First-principles data

Task: estimate the r2SCAN result for BeCoB (space group P-62m, hexagonal) (remark: the magnetic order is undecided).
Answer: maximum on-site magnetic moment 0.22 μB, μ0M 0.09 T, absolute DOS spin polarization at EF 22 % and energy of the lowest non-ferromagnetic order relative to the ferromagnetic state 3 meV per magnetic atom

Q: What does r2SCAN+rVV10 give for TaFeTe3 (space group P2_1/m, monoclinic)?
A: The maximum on-site magnetic moment is 2.78 μB, the μ0M is 0.00 T and the energy of the lowest non-ferromagnetic order relative to the ferromagnetic state is -92 meV per magnetic atom.

Task: estimate the r2SCAN+U+rVV10 result for Cu(BF4)F (space group C2/c).
Answer: maximum on-site magnetic moment 0.80 μB, μ0M 0.00 T and energy of the lowest non-ferromagnetic order relative to the ferromagnetic state -11 meV per magnetic atom

Q: What does r2SCAN+U give for beta-NiB4O7?
A: The maximum on-site magnetic moment is 1.71 μB, the μ0M is 0.00 T and the energy of the lowest non-ferromagnetic order relative to the ferromagnetic state is -2 meV per magnetic atom.

Q: What does r2SCAN give for ULi5S5 (space group C2/m, monoclinic)?
A: The maximum on-site magnetic moment is 1.17 μB, the μ0M is 0.00 T and the energy of the lowest non-ferromagnetic order relative to the ferromagnetic state is -7 meV per magnetic atom.

Q: What does r2SCAN give for MnTaO4 (space group Cmmm)?
A: The maximum on-site magnetic moment is 3.29 μB, the μ0M is 0.00 T and the energy of the lowest non-ferromagnetic order relative to the ferromagnetic state is -63 meV per magnetic atom.

Q: What does r2SCAN give for Bi3Rh3O11 (space group Pn-3) (remark: the magnetic order is undecided)?
A: The maximum on-site magnetic moment is 0.34 μB, the μ0M is 0.00 T, the absolute DOS spin polarization at EF is 0.00 % and the energy of the lowest non-ferromagnetic order relative to the ferromagnetic state is -9 meV per magnetic atom.

In experiments on Mn2BaAs2 (I4/mmm), the ordered moment is 3.9 μB (ThCr2Si2 type, for Mn).
Q: What does r2SCAN give for Mn2BaAs2 (space group I4/mmm, tetragonal)?
A: The maximum on-site magnetic moment is 3.94 μB, the μ0M is 0.00 T and the energy of the lowest non-ferromagnetic order relative to the ferromagnetic state is -441 meV per magnetic atom.